Computed values

crystal; symmetry; theory; bulk elastic modulus [GPa]; experimental value
InBP₂; Pmc2₁; PBEsol; 100; -
CuInS2; Pmn21; PBEsol; 72; CuInS2 (I-42d): bulk modulus = 75 GPa
Mg2ZrIn; P4/mmm; PBEsol; 59; -
Rb₂MgO₂; Ibam; PBEsol; 42; -